wolframite-type indium tantalate was studied in MACE-MPA-0 (machine-learned potential), where its atomic volume equals 12.5 A^3/atom. Experiment gives InTaO4 (P2/c) a volume of 11.98 Å³/atom (diffraction).
A neutral Li interstitial in Li5ScN2Te (P4/mmm) (36-atom cell) was studied in DFT-LDA (remark: doubtful: the average over energy may be far from the value at the Fermi level itself, and can even change the other way), where its density of states N(E) averaged over approximately EF ± 0.4 eV equals 0.075 states/eV per atom.
Within DFT (PBEsol), Al substituting for Sn in Sn2GeSiO8 (Cmmm) (1 in 4) is found to have a lattice parameter a of 6.294 Å, a b-axis lattice constant of 6.458 Å, a c of 5.915 Å, a ⟨d⟩ from the doped site to its 6 NNs of 1.929 Å and a ΔV_atom/V_atom of -3.311 %.
Within HSE06 hybrid DFT, a (11-20)-oriented trigonal Al2NP surface (P3m1) (8.7 Å thick) is found to have a valence band maximum below the vacuum level of 5.54 eV.
Within PET-OMAD-S (machine-learned potential), hexagonal CaHgAs (P-62m) is found to have a bulk modulus B of 52 GPa.
a (001)-oriented α-cristobalite silicon dioxide surface (5.3 Å thick) was studied in HSE06@PBE, where its electron affinity χ equals 4.12 eV. In the lab, SiO2 (amorphous) shows an electron affinity of 0.9 eV (298 K).
The (11-20) surface of alpha-GeTe (R3m) (10.4 Å film) was studied in DFT (PBEsol), where its calculated minimum direct band gap equals 0.581 eV.
Within DFT (PBEsol), platinum is found to have a density of states N(E) averaged over approximately EF ± 0.4 eV of 1.430 states/eV per atom.